In2GaP3 (P3m1, no. 156) (ε = +1.5% along [0001], all other strain components zero) was studied in HSE06@PBE, where its computed bandgap equals 1.23 eV.
Within HSE06@PBE, Na2H3CO4F (P21/m, no. 11) is found to have a computed bandgap of 7.16 eV.
Sn2GeSiO8 (Cmm2, no. 35) was studied in r²SCAN, where its computed bandgap equals 2.15 eV.
Within GW (G0W0@PBEsol), LiScBi2O7 (C2, no. 5) is found to have a computed bandgap of 1.57 eV.
Within HSE06@PBE, Li4CaSe2I2 (P4/mmm, no. 123) (lattice fixed to that of Li4SrSe2I2) is found to have a computed bandgap of 3.70 eV.
Within LDA, Ba2BiTaSe6 (Fm-3m, no. 225) is found to have a computed bandgap of 0.39 eV.
TaW4Nb3 (Cmmm, no. 65) (+2.25% [001]/[010] shear strain) was studied in WC, where its computed bandgap equals 0.00 eV.
MgZn3O4 (P3m1, no. 156) (-0.5% biaxial strain parallel to (0001)) was studied in LDA, where its computed bandgap equals 1.41 eV. In experiments on MgZn3O4 (alloy, P63mc), the band gap is 3.83 eV (film, optical absorption).
Within LAK, SnSiTe (P4/nmm, no. 129) (+0.8% biaxial strain parallel to (001)) is found to have a computed bandgap of 0.00 eV.
Ge3Si2 (R-3m, no. 166) was studied in HSEsol, where its computed bandgap equals 0.89 eV. Measurements on Si0.4Ge0.6 (alloy, amorphous) find an optical gap of 1.41 eV (film, hydrogenated alloy).
Ga4NPAs2 (I-4, no. 82) was studied in HSE, where its computed bandgap equals 1.26 eV.
defect chalcopyrite zinc selenogallate (+1% biaxial strain parallel to (001)) was studied in LDA, where its computed bandgap equals 1.38 eV. In the lab, unstrained ZnGa2Se4 (defect chalcopyrite, I-4) shows a band gap of 2.2 eV (298 K, approximate).